gamma-tellurium dioxide, +1.5% biaxial strain in the (001) plane
functional: PBE+D3(BJ)
calculated direct band gap: 3.123 eV
experiment: unstrained TeO2 (alpha-TeO2 (paratellurite), P41212): smallest direct gap 3.79 eV (powder, diffuse reflectance spectroscopy)

spinel MgNi₂O₄
functional: LDA
net spin moment: 0.28 Bohr magnetons per atom

InGaS₂, ultrathin sheet, -1% biaxial strain in its plane
functional: GGA-PBEsol
remark: doubtful
E_vac − E_VBM: 6.63 eV

orthorhombic Pb₂BiNbO₆ (space group Pmm2, #25)
functional: LAK
remark: doubtful
harmonic mean of the directional hole effective masses: 1.453 m_e

orthorhombic Mn₂Co₂N (space group Cmmm, #65), +0.5% uniaxial strain along [100]
functional: PET-OMat-S (machine-learned potential)
average volume per atom: 10.2 Å3/atom

Ge2N2O (space group Cmc21), on the lattice of Ti2N2O
functional: GGA-PBE
calculated direct band gap: 0.928 eV

cubic potassium hexachloromolybdate(IV) (space group Fm3̄m, #225), +0.75% biaxial strain in the (111) plane
functional: PET-OMat-S (machine-learned potential)
average volume per atom: 28.5 Å3/atom
experiment: unstrained K2MoCl6 (Fm-3m): volume 26.55 Å³/atom (diffraction)

rhombohedral YSc₂GaN₄ (space group R3̄m, #166)
functional: GGA-PBEsol
harmonic mean of the directional hole effective masses: 0.612 m_e

trigonal HfSi₇C₈ (space group P3m1, #156)
functional: GGA-PBEsol
m_e*: 1.13 m_e

tetragonal NbTa (space group P4/mmm, #123)
functional: GGA-PBE
mass density: 12.28 g/cm³
nearest-neighbor distance averaged over all atoms: 2.764 Å
length of lattice vector a: 2.764 Å
c: 4.847 Å
⟨d⟩ from the Nb site to its 12 NNs: 2.997 Å

NiGeSTe (space group R3m)
functional: PET-OMat-S (machine-learned potential)
bulk modulus B: 68 GPa

rhombohedral TaNb₃Co₈ (space group R3m, #160), -1.5% biaxial strain in the (0001) plane
functional: GGA-PBEsol
strain perpendicular to the (0001) plane: 1.099 %

rhombohedral lanthanum scandate (space group R3̄c, #167)
functional: vdW-DF-cx
calculated band gap: 4.13 eV
experiment: LaScO3 (Pnma): band gap 6.0 eV (onset of optical conductivity)

orthorhombic Sr₂CrFeO₅ (space group Fmm2, #42)
functional: PBE+U
enthalpy of formation: -2.47 eV/atom

NiRuCuAl (space group F-43m)
functional: GGA-PBEsol
electronic density of states near the Fermi level (within about 0.2 eV): 1.184 states/eV per atom
average Fermi velocity: 1.919 10⁵ m/s
spin polarisation in the vicinity of the Fermi level: -57.59 %
largest single-site spin moment (m_max): 0.537 Bohr magnetons

hexagonal AgTe (space group P6₃mc, #186)
functional: GGA-PBE
electronic density of states near the Fermi level (within about 0.2 eV): 0.785 states/eV per atom
average Fermi velocity: 4.753 10⁵ m/s
energy relative to the Pnma phase: 118.0 meV atom⁻¹

GeSb₂Se₂Te₂, ultrathin sheet
functional: GGA-PBEsol
lowest zone-center optical phonon frequency (negative if imaginary): 37.30 cm-1

CaZn3O4 (space group Pmm2)
functional: mBJ
calculated band gap: 3.13 eV

rhombohedral SrMgS₂ (space group R3̄m, #166), +1% uniaxial strain along [11-20]
functional: LAK
E_strained − E_unstrained: 0.476 meV atom⁻¹
applied uniaxial stress (σ > 0 for tension): 0.749 GPa

β-quartz silica
functional: WC
average volume per atom: 13.8 Å3/atom
experiment: volume 13.23 Å³/atom (diffraction)

LiAlTe2 (space group I-42d)
functional: mBJ
calculated direct band gap: 3.174 eV

InAlO3 (space group C2/m)
functional: HSE06@PBE
calculated direct band gap: 4.402 eV

tetragonal Ti₂CN (space group P4/mmm, #123), -1% uniaxial strain along [100]
functional: GGA-PBE
average volume per atom: 9.8 Å3/atom

TiVSiGe (space group Pm), +0.8% biaxial strain in the (010) plane
functional: PET-MAD-S 1.6 (machine-learned potential)
average volume per atom: 14.5 Å3/atom

trigonal InGaN₂ (space group P3m1, #156), -1.5% uniaxial strain along [1-100]
functional: PET-MAD-S 1.6 (machine-learned potential)
E_strained − E_unstrained: 2.005 meV atom⁻¹
applied uniaxial stress (σ > 0 for tension): -3.076 GPa

tetragonal PdCu₂AuSn₂ (space group I4mm, #107)
functional: PET-OMat-S (machine-learned potential)
bulk modulus B: 93 GPa

orthorhombic MnNi (space group Amm2, #38)
functional: GGA-PBEsol
average volume per atom: 10.7 Å3/atom
experiment: MnNi (P4/mmm): volume 11.89 Å³/atom (diffraction)

rhombohedral Ga₂TeS (space group R3̄m, #166), +1% biaxial strain in the (10-10) plane
functional: PET-OMat-S (machine-learned potential)
E_strained − E_unstrained: 0.145 meV atom⁻¹
average in-plane normal stress (+ tensile, − compressive): 0.176 GPa

rhombohedral Li₂CaSi₂O₆ (space group R3̄, #148)
functional: MACE-MPA-0 (machine-learned potential)
enthalpy of formation: -2.57 eV/atom

monoclinic Ge₅SiN₈ (space group Pm, #6), -2% uniaxial strain along [001]
functional: GGA-PBE
average volume per atom: 12.2 Å3/atom

moissanite-6H (silicon carbide), +2.4% biaxial strain in the (11-20) plane
functional: GGA-PBEsol
m_e*: 0.50 m_e
experiment: unstrained SiC (6H, P63mc): electron mass 0.69 m_e

rhombohedral GaAlP₂ (space group R3m, #160), +1.5% uniaxial strain along [1-100]
functional: GFN1-xTB (tight binding)
E_strained − E_unstrained: 1.558 meV atom⁻¹
applied uniaxial stress (σ > 0 for tension): 1.523 GPa